Computed values

Ba2TiMnO6 (space group P4/mmm), on the lattice of Sr2TiMnO6
functional: PBEsol
net spin moment: 0.3 μ_B/atom

MnFe2 (space group C2/m), -2.25% uniaxial strain along [100]
functional: vdW-DF-cx
remark: doubtful
net spin moment: 0.0 μ_B/atom

MnPS3 (space group C2/m), -4.5% uniaxial strain along [100], other dimensions held
functional: rev-vdW-DF2
net spin moment: 0.0 μ_B/atom

LiMnO2 (space group P2/c), at 4 GPa
functional: PBE0
net spin moment: 0.0 μ_B/atom

LiCrS2 (space group C2/m), +0.5% uniaxial strain along [001]
functional: PBEsol
net spin moment: 0.0 μ_B/atom

awaruite (FeNi3), +1% uniaxial strain along [001]
functional: r2SCAN
net spin moment: 1.3 μ_B/atom
lab value: unstrained FeNi3 (Cu3Au type, Pm-3m): saturation moment per atom 1.2 μB (ordered, approximate)

C15 ZrFe2 (space group Fd-3m), -0.75% uniaxial strain along [110]
functional: PBE
net spin moment: 1.0 μ_B/atom
lab value: ZrFe2 (Fd-3m): net moment 1.15 μB/atom (at 4.2 K, from the saturation magnetisation, on a single crystal)

CrN (space group I4/mmm)
functional: SCAN
net spin moment: 0.0 μ_B/atom

spinel CdCr2S4, +1% biaxial strain in the (001) plane
functional: PBEsol+U
net spin moment: 0.9 μ_B/atom
lab value: unstrained CdCr2S4 (spinel, Fd-3m): saturation moment per atom 0.86 μB

La5CoSb3 (space group P6_3/mcm)
functional: PBE
net spin moment: 0.0 μ_B/atom

EuPt2B (space group P6_222)
functional: PBE+U
net spin moment: 1.8 μ_B/atom

Eu5Nb4O15 (space group P-3m1)
functional: PBE+U
net spin moment: 1.5 μ_B/atom